DFT results

compound  space group  case  method  remark  result  observed
Al2O3  Pbcn  (010) surface, 9.6 Å film  r2SCAN meta-GGA  doubtful: it includes the strain energy of another functional's geometry  surface energy 2.4 J/m2  Al2O3 (phase not stated): mean surface energy 0.905 J/m² (face)
NbMoB4  P6/mmm  (11-20) surface, 4.6 Å film  DFT (PBEsol)  -  surface energy 2.8 J/m2  -
MnP-type CrP  Pnma  -  DFT (PBEsol)  -  lattice constant a 5.280 Å; lattice constant b 3.016 Å; lattice constant c 5.889 Å; density 5.875 g/cm³; mean distance to the nearest neighbour 2.283 Å; shortest distance between two atoms 2.283 Å  a = 5.36, b = 3.11, c = 6.02 Å (on the paper's own axes), density 5.49 g/cm³ (theoretical density)
ScInN2  No. 156  Ti replacing In, Ti doping level: 11.1%  DFT (PBEsol)  -  lattice constant a 3.541 Å; lattice constant c 5.362 Å; mean distance from the doped site to its 4 nearest neighbours 1.936 Å; change in volume per atom -1.211 %  -